Simulation summary

Q: What does HSE give for KReO4 (I41/a)?
A: The theoretical E_g^dir is 5.60 eV.

Task: estimate the r²SCAN result for the (31-1) surface plane of monoclinic Hf2Se3 (Cc).
Answer: surface energy σ 0.72 J/m²

Q: What does r²SCAN give for orthorhombic YRu2SiC (Cmcm)?
A: The theoretical band gap is 0.00 eV.

Q: What does r²SCAN give for FeSc3O6 (R-3)?
A: The atomic volume is 11.5 A^3/atom.

Q: What does r²SCAN give for orthorhombic NiAu3O6 (Cmmm)?
A: The atomic volume is 12.9 A^3/atom.

Q: What does r²SCAN give for the (110) surface plane of orthorhombic V3Sn (Cmcm)?
A: The work function Φ is 4.49 eV.

Task: estimate the r²SCAN result for the (02-21) surface plane of rhombohedral ScZrMnNi3 (R3m).
Answer: surface energy σ 1.96 J/m²

Task: estimate the r2SCAN, against HSE06's band edges result for Sn replacing Bi (Sn_Bi) in alpha-bismuth trioxide.
Answer: donor depth below E_c 1.38 eV, acceptor ionization energy 1.99 eV and energy separation between the deepest defect level and the nearest band edge 1.38 eV

Q: What does the study of a defect (r2SCAN, against HSE06's band edges) give for interstitial B in MgCdSi2P4 (I-4)?
A: The formation energy of the defect with the Fermi level at mid-gap, under growth conditions that favour it is 3.19 eV and the formation energy of the interstitial with the Fermi level at midgap, referenced to the pure element is 2.78 eV.

Task: estimate the r²SCAN result for the (110) surface plane of tetragonal YZr4Ru5 (P4/mmm).
Answer: work function Φ 4.01 eV

Task: estimate the r²SCAN result for rhombohedral Sc2Zr5O13 (R3).
Answer: optical dielectric constant calculated with r2SCAN 4.87

Q: What does r²SCAN give for cubic ThAg2Cd (Fm-3m)?
A: The mass per unit volume is 10.32 g/cm³, the E_compound − E_competing phases is 9 meV atom⁻¹, the cohesive energy E_c is 3.34 eV/atom and the N(E_F) is 0.43 per eV per atom.

Task: estimate the r²SCAN result for hexagonal LaGa2 (P6/mmm).
Answer: E_form -0.82 eV/atom
Experiment gives LaGa2 (P6/mmm) a formation enthalpy of -207 kJ/mol (298.15 K, liquid gallium solution calorimetry).

Q: What does DFT-LDA give for Ni2SnSe3 (P-3m1)?
A: The theoretical band gap is 0.00 eV.

Q: What does HSE06 with spin-orbit coupling give for orthorhombic InSbS3 (Pnma)?
A: The theoretical band gap is 2.10 eV.

Q: What does r2SCAN+rVV10 give for Cs3Mo15Te17 (P63/m)?
A: The mass per unit volume is 6.76 g/cm³, the E_compound − E_competing phases is 1 meV atom⁻¹, the cohesive energy E_c is 4.34 eV/atom and the N(E_F) is 0.26 per eV per atom.